DFT results

Within vdW-DF3-opt2, CsRbO (R-3m) is found to have an energy of formation of -1.13 eV per atom. CsCl-type iron monoaluminide was studied in DFT (PBE), where its energy of formation equals -0.32 eV per atom. Measurements on it find a formation enthalpy of -50 kJ/mol (thermochemical measurement). MnOF₂·2H₂O (C2/m) was studied in r2SCAN+rVV10, where its energy of formation equals -1.61 eV per atom. Li₂PdGa (F-43m) was studied in DFT (PBE), where its energy of formation equals -0.54 eV per atom. Within DFT (r2SCAN), Ba3LuS4Cl (I4/mcm) is found to have an energy of formation of -2.44 eV per atom. Li₂CoInO₄ (P2/c) was studied in r2SCAN+U, where its energy of formation equals -1.81 eV per atom. Within DFT (r2SCAN), MgTeO₄ (P2/c) is found to have an energy of formation of -1.77 eV per atom. KInTe₂ (I-4m2) was studied in DFT (r2SCAN), where its energy of formation equals -0.84 eV per atom. Within DFT (PBE), MnRhTe (F-43m) is found to have an energy of formation of -0.20 eV per atom. Mg₂SeS (R-3m) was studied in r2SCAN+rVV10, where its energy of formation equals -1.57 eV per atom. ZrBr (C2/m) was studied in DFT (PBE), where its energy of formation equals -0.82 eV per atom. Na5Al2OsO8 (C2/m) was studied in DFT (r2SCAN), where its energy of formation equals -2.10 eV per atom. BaSr₃Fe₄O₁₁ (Cmmm) was studied in r2SCAN+U, where its energy of formation equals -2.31 eV per atom. Within DFT (PBE), Li2MnTeO6 (Pnn2) is found to have an energy of formation of -1.58 eV per atom. MgCdS₂ (Pna2₁) was studied in r2SCAN+rVV10, where its energy of formation equals -1.22 eV per atom. Au₂In₂Sn (P6₃/mmc) was studied in DFT (r2SCAN), where its energy of formation equals -0.23 eV per atom.